First-principles data

## SiC in Cm, (010)-oriented surface, film thickness 4.2 Å
MACE-MPA-0 (machine-learned potential) results
surface energy: 1.25 J/m²
measured: SiC (phase not stated): mean surface energy = 2.8 J/m² (ceramic)

## rutile SnO2 in P4_2/mnm
DFT-PBEsol results
lattice constant a: 4.762 Å
lattice constant c: 3.206 Å
density: 6.886 g/cm³
mean distance to the nearest neighbour: 2.062 Å
shortest distance between two atoms: 2.062 Å
measured: a = 4.737, c = 3.185 Å (tetragonal), density = 7 g/cm³ (cassiterite, synthetic)

## BiSbSe2Te in R3m, neutral Bi on the Sb site, 35-atom supercell, elemental reference states
MACE-MPA-0+D3(BJ) (machine-learned potential) results
formation energy: -0.32 eV

## Ga6Sb4AsP in Cm
DFT-PBEsol results
formation energy: -0.18 eV per atom

## wurtzite InSb in P6_3mc, (11-20)-oriented surface, film thickness 7.0 Å
PBE+D3 results
ionization energy: 4.85 eV
measured: InSb (F-43m): ionisation energy = 4.77 eV (photothreshold)

## L12 Ni3Fe, (111)-oriented surface, film thickness 6.1 Å
DFT-PBEsol results
remark: doubtful: it includes the strain energy of another functional's geometry
surface energy: 2.38 J/m²

## WC-type NbN in P-6m2, (11-20)-oriented surface, film thickness 4.4 Å
DFT (LDA) results
work function: 4.11 eV
measured: NbN (phase not stated): work function = 3.92 eV

## brookite TiO2, (010)-oriented surface, film thickness 13.8 Å
DFT-PBEsol results
mean distance to the nearest neighbour: 1.865 Å
distance between the film's outermost nuclei: 13.38 Å
shortest distance between two atoms: 1.784 Å

## NiBr2 in R-3m
DFT (LDA) results
largest spin moment on one atom: 1.341 μB
measured: ordered moment = 2 μB (for Ni)

## NbMo2 in Fmmm, (010) surface, 4.5 Å film
DFT-PBEsol results
work function: 4.53 eV

## Ga2AlSb3 in P3m1, neutral vacant Al site, 24-atom supercell, elemental reference states
revPBE results
remark: doubtful: it includes the strain energy of another functional's geometry
formation energy: 1.90 eV

## Ag4TiS4 in I-42m, (100) surface, 11.8 Å film
DFT-PBEsol results
computed band gap: 0.87 eV

## TeSe5 in P1, neutral vacant Te site, cell size N_atoms = 30
DFT-PBE results
mean outward shift of the defect site's first shell of neighbours: -0.284 Å
largest shift of a host atom: 0.377 Å

## ordered Hf0.5Ti0.25Zr0.25O2 in P-42m
DFT-PBE results
volume: 11.0 Å³ per atom

## TaVO5 in P2/m
DFT-PBE results
density: 4.564 g/cm³
mean distance to the nearest neighbour: 1.794 Å
lattice constant a: 5.511 Å
lattice constant b: 3.466 Å
lattice constant c: 11.88 Å
β of the conventional cell: 91.60 °

## ordered InP0.2As0.8 in Cm, neutral vacant As site (site 3 of 4), cell size N_atoms = 30
DFT-PBEsol results
computed gap between filled and empty levels: 0.000 eV